Computed values

trigonal AlAu [P-3m1], 2 + 2 superlattice
functional: WC
volume: 16.8 Å³ per atom

trigonal ordered Sn0.25Ge0.125Si0.625 [P3m1], +1.6% biaxial strain in the (0001) plane
functional: GFN1-xTB (tight binding)
volume: 25.3 Å³ per atom

rhombohedral Ba2SrIn4O9 [R32]
functional: SevenNet-l3i5 (machine-learned potential)
volume: 15.8 Å³ per atom

C54 TiSi2 [Fddd]
functional: optB88-vdW
volume: 14.4 Å³ per atom
expt.: volume 14.14 Å³/atom (diffraction)

rhombohedral ZnO [R3m]
functional: DFT-PBEsol
volume: 11.8 Å³ per atom
expt.: ZnO (P63mc): volume 11.90 Å³/atom (298 K, diffraction)

hexagonal W5TiN6 [P-6m2]
functional: DFT-HSE06
volume: 9.9 Å³ per atom

rhombohedral Cd3Mg2S4Se [R3m]
functional: DFT-HSE06
volume: 25.0 Å³ per atom

NaLuS2 [R-3m], +1.5% biaxial strain in the (0001) plane
functional: OFR2
volume: 21.4 Å³ per atom
expt.: unstrained NaLuS2 (R-3m): volume 21.69 Å³/atom (300 K, diffraction)

Nb2Pt [I4/mcm], +1.6% biaxial strain in the (001) plane
functional: DFT-HSE06
volume: 17.9 Å³ per atom

tetragonal Cu3AgCl4 [I-42m]
functional: HSEsol
volume: 20.6 Å³ per atom

tetragonal ordered Mg0.5Zn0.5Se [I-42d]
functional: SCAN+rVV10
volume: 24.1 Å³ per atom

monoclinic Cu2CdSiSTe2Se [Cm]
functional: DFT-HSE06
volume: 24.5 Å³ per atom

tetragonal ZrNi6Al [P4/mmm], at 16 GPa
functional: DFT-r2SCAN
volume: 11.1 Å³ per atom

orthorhombic InBiO4 [Cmmm]
functional: DFT-HSE06
volume: 13.2 Å³ per atom

monoclinic Na5H4F [C2/m]
functional: SevenNet-l3i5 (machine-learned potential)
volume: 14.1 Å³ per atom

monoclinic MgHg2S3 [Cc]
functional: DFT-r2SCAN
volume: 24.8 Å³ per atom

trigonal Pt2CuAl3 [P-3m1]
functional: TM
volume: 13.8 Å³ per atom

TiVGaAl [Pmmm]
functional: DFT-HSE06
volume: 14.7 Å³ per atom

cubic Cu3PSe4 [P-43m]
functional: DFT-r2SCAN
volume: 20.5 Å³ per atom
expt.: Cu3PSe4 (Pmn21): volume 20.45 Å³/atom (diffraction)

monoclinic Hf4Al2Si3Ge [Cm]
functional: DFT-PBEsol
volume: 16.7 Å³ per atom

PtCu3 [Pm-3m]
functional: BLYP
volume: 13.6 Å³ per atom

orthorhombic ordered Sn0.5Ge0.5 [Imm2]
functional: DFT-r2SCAN
volume: 28.8 Å³ per atom

rhombohedral YHgNS [R-3m]
functional: HSE06+D3(BJ)
volume: 18.9 Å³ per atom

tetragonal B3N2As [I-4m2], at 2.5 GPa
functional: PET-OMat-S+D3(BJ) (machine-learned potential)
volume: 8.0 Å³ per atom

cubic LiTaOsPb [F-43m]
functional: PET-OMat-S (machine-learned potential)
volume: 16.8 Å³ per atom

trigonal TaSnS3Se [P3m1]
functional: r²SCAN+D3(BJ)
volume: 21.6 Å³ per atom

Pb4PtS4Se [R-3m]
functional: DFT-HSE06
volume: 24.3 Å³ per atom

rhombohedral SrLa2TiO6 [R-3]
functional: DFT-PBEsol
volume: 14.4 Å³ per atom

monoclinic CdInGaSe2Te2 [C2], +2.4% uniaxial strain along [001]
functional: MACE-MPA-0 (machine-learned potential)
volume: 32.7 Å³ per atom

CaZnMg2O4 [Pmm2]
functional: rigid-ion Morse (force field)
volume: 10.6 Å³ per atom

monoclinic BiSeBr [P2_1/m]
functional: DFT (LDA)
volume: 30.5 Å³ per atom

tetragonal Co5Al4Ge [P4/mmm], +0.5% uniaxial strain along [001]
functional: MACE-MPA-0 (machine-learned potential)
volume: 11.6 Å³ per atom